Compound  Space group  Case  Theory  Remark  Result  measured
BaLi$_2$SiSSe$_3$  Cm  -  evGW0@PBEsol  -  calculated largest gap near E$_F$ 3.427 eV; calculated E$_{LUMO}$ − E$_{HOMO}$ 3.427 eV  -
triclinic CaGe$_2$O$_5$  -  Lu-on-Ca substitution, 1 in 4  PBEsol  -  calculated largest gap near E$_F$ 2.432 eV; calculated E$_{LUMO}$ − E$_{HOMO}$ 0.000 eV  -
Pb$_8$S$_6$SeTe  P2/m  Sn-on-Pb substitution (site 3 of 4), 1 in 16  DD-RSH-CAM  -  calculated largest gap near E$_F$ 0.300 eV; calculated E$_{LUMO}$ − E$_{HOMO}$ 0.300 eV  -
Pb$_2$KRbI$_6$  R3  -  HSE06  -  calculated largest gap near E$_F$ 2.571 eV; calculated E$_{LUMO}$ − E$_{HOMO}$ 2.571 eV  -
GeSb$_2$Se$_2$Te$_2$  Cm  Bi-on-Te substitution (next to 3 Ge and 3 Sb), 1 in 12  HSE06  -  calculated largest gap near E$_F$ 0.207 eV; calculated E$_{LUMO}$ − E$_{HOMO}$ 0.000 eV  -
Y$_2$C$_3$N$_6$  P$\bar{1}$  Pd-on-Y substitution, 1 in 6  PBEsol  -  calculated largest gap near E$_F$ 1.254 eV; calculated E$_{LUMO}$ − E$_{HOMO}$ 0.000 eV  -
Sr3V2O8  R-3m  -  HSE06  -  calculated largest gap near E$_F$ 5.288 eV; calculated E$_{LUMO}$ − E$_{HOMO}$ 5.288 eV  band gap = 3.75 eV (powder, UV-vis diffuse reflectance)
Al$_3$LuC$_3$  P6$_3$/mmc  -  r²SCAN  -  calculated largest gap near E$_F$ 0.282 eV; calculated E$_{LUMO}$ − E$_{HOMO}$ 0.282 eV  -
CuGe2P3  Cc  neutral P vacancy (site 1 of 3), 36-atom cell  HSE06  -  calculated largest gap near E$_F$ 0.234 eV; calculated E$_{LUMO}$ − E$_{HOMO}$ 0.000 eV  undoped CuGe2P3 (phase not stated): band gap = 0.9 eV (298 K)
FeCs$_3$Br$_5$  I4/mcm  -  B1WC  doubtful  calculated largest gap near E$_F$ 2.655 eV  -
Zn$_2$HgCd$_3$Te$_6$  Pm  neutral Te-site vacancy (next to 2 Cd, 1 Hg and 1 Zn), 24-atom cell  r2SCAN+rVV10  -  calculated largest gap near E$_F$ 1.007 eV; calculated E$_{LUMO}$ − E$_{HOMO}$ 1.007 eV  -
cubic CdRbF$_3$  Pm$\bar{3}$m  Ag-on-Cd substitution, 1 in 7  HSE06  -  calculated largest gap near E$_F$ 2.648 eV; calculated E$_{LUMO}$ − E$_{HOMO}$ 1.888 eV; net spin magnetic moment per cell 1 μB; largest on-site spin moment 0.671 μB  -
Sr2Bi2O2Te3  C2/m  neutral He interstitial, 27-atom cell  r²SCAN  -  calculated largest gap near E$_F$ 1.057 eV; calculated E$_{LUMO}$ − E$_{HOMO}$ 1.057 eV  -
Cu$_3$TiO$_4$  P2/m  neutral O-site vacancy (3-fold site), 32-atom cell  HSE06  -  calculated largest gap near E$_F$ 0.863 eV; calculated E$_{LUMO}$ − E$_{HOMO}$ 0.863 eV; net spin magnetic moment per cell 2 μB; largest on-site spin moment 0.739 μB  undoped Cu3TiO4 (phase not stated): optical gap = 2.15 eV (powder, Tauc plot with exponent 1/2, UV-Vis DRS Tauc plot)
HgPo  P3$_1$21  Cd-on-Hg substitution, 3.7% Cd  DD-RSH-CAM  doubtful: the step to a band edge, which was taken from another method's bands, may not hold here  calculated largest gap near E$_F$ 0.439 eV; calculated E$_{LUMO}$ − E$_{HOMO}$ 0.439 eV  -
Zn$_3$SbI$_3$  Pm  neutral I-site vacancy (site 3 of 3), 28-atom cell  HSE06  -  calculated largest gap near E$_F$ 1.831 eV; calculated E$_{LUMO}$ − E$_{HOMO}$ 0.000 eV  -
RhCuSiS$_4$  Imma  -  r2SCAN0  -  calculated largest gap near E$_F$ 2.608 eV; calculated E$_{LUMO}$ − E$_{HOMO}$ 2.608 eV  -
Ga8P7As  P1  neutral Ga vacancy (site 2 of 8), 32-atom cell  PBEsol  -  calculated largest gap near E$_F$ 1.191 eV; calculated E$_{LUMO}$ − E$_{HOMO}$ 0.000 eV  -
SnHgBaS$_4$  Ama2  Cs-on-Ba substitution, 1 in 4  HSE06  -  calculated largest gap near E$_F$ 2.842 eV  undoped SnHgBaS4 (Ama2): band gap = 2.77 eV (powder)
cinnabar-type CdTe  P3$_1$21  Mo-on-Cd substitution, 1 in 12  r2SCANh  doubtful  calculated largest gap near E$_F$ 0.455 eV  undoped CdTe (zinc blende, F-43m): band gap = 1.5 eV
Sn$_2$Zn$_3$O$_7$  Cmc2$_1$  neutral Sn-site vacancy, 48-atom cell  HSE06  doubtful  calculated largest gap near E$_F$ 1.368 eV  -
alpha-AgGaO2  R-3m  Al substituting for Ga, 1 in 13  B1WC  -  calculated largest gap near E$_F$ 1.983 eV; calculated E$_{LUMO}$ − E$_{HOMO}$ 1.983 eV  undoped AgGaO2 (α, delafossite, R-3m): band gap = 2.38 eV
Au$_2$Cs$_3$I  P4/mmm  Zn-on-Au substitution, 25% Zn  r²SCAN  doubtful: the moment doesn't fit the electron count, so bands are partly filled on this k-mesh  calculated largest gap near E$_F$ 1.363 eV; calculated E$_{LUMO}$ − E$_{HOMO}$ 0.000 eV  -
ZnSnTe$_2$  -  freestanding sheet  HSE06  -  calculated largest gap near E$_F$ 1.761 eV; calculated E$_{LUMO}$ − E$_{HOMO}$ 1.761 eV  -
KScTl2I6  R3, #146  tellurium incorporated on the iodine sublattice (site 1 of 2), 1 in 18  r2SCAN+rVV10  -  calculated largest gap near E$_F$ 1.407 eV; calculated E$_{LUMO}$ − E$_{HOMO}$ 0.652 eV  -
wurtzite MgTe  P63mc  -  PBE0  -  calculated largest gap near E$_F$ 3.965 eV; calculated E$_{LUMO}$ − E$_{HOMO}$ 3.965 eV  band gap = 3.49 eV (β, wurtzite, direct)
Mo$_4$WS$_4$Se$_6$  -  Te-on-Se substitution (site 1 of 6) in a sheet, 1 in 12  HSE06  -  calculated largest gap near E$_F$ 2.039 eV; calculated E$_{LUMO}$ − E$_{HOMO}$ 2.039 eV  -
Hf2SnS3Se3  P3m1  neutral S vacancy (site 2 of 3), 63-atom cell  r2SCAN50  -  calculated largest gap near E$_F$ 3.654 eV; calculated E$_{LUMO}$ − E$_{HOMO}$ 3.654 eV  -
Y$_2$GeMoO$_8$  I$\bar{4}$  Ga-on-Ge substitution, 1 in 4  r2SCAN+D3(BJ)  -  calculated largest gap near E$_F$ 2.451 eV; calculated E$_{LUMO}$ − E$_{HOMO}$ 0.000 eV  -
AuCl  I41/amd  Pb substituting for Au, 1 in 16  HLE16  -  calculated largest gap near E$_F$ 1.842 eV; calculated E$_{LUMO}$ − E$_{HOMO}$ 0.400 eV  -
tetragonal SiS$_2$  I$\bar{4}$2d  -  r2SCAN0  -  calculated largest gap near E$_F$ 5.132 eV; calculated E$_{LUMO}$ − E$_{HOMO}$ 5.132 eV  -
TlO$_4$Br  Pnma  -  DD-r2SCANH  -  calculated largest gap near E$_F$ 5.978 eV; calculated E$_{LUMO}$ − E$_{HOMO}$ 5.978 eV  -